Crystal  Symmetry  Case  Theory  Calculated energy band gap [eV]  measured
Bi8 In2 O1 Pd30  P4/mmm, tetragonal  treated as non-magnetic  r²SCAN  0.00  -
InClF2  P42/mnm  -  HSE  4.34  -
Cd2 P2 Sr1  P$\bar{3}$m1, trigonal  -  HSE  1.48  band gap 1.29 eV (a direct gap, at 298 K, by photoluminescence, on a powder)
As1 In17 Mo3 O36  P1, triclinic  -  HSE  2.41  -
Mg4HgS5  R3m  -  DD-RSH-CAM with spin-orbit coupling  3.14  -
Sn1 Te1  Pnma, orthorhombic  -  HSE  0.28  Sn1 Te1 (Fm-3m): band gap 0.18 eV
As3 Be2 P1 Si2  C2, monoclinic  -  G0W0 with spin-orbit coupling  1.81  -
Li3Sb  Fm-3m  -  HSE  1.20  band gap 1.25 eV (β)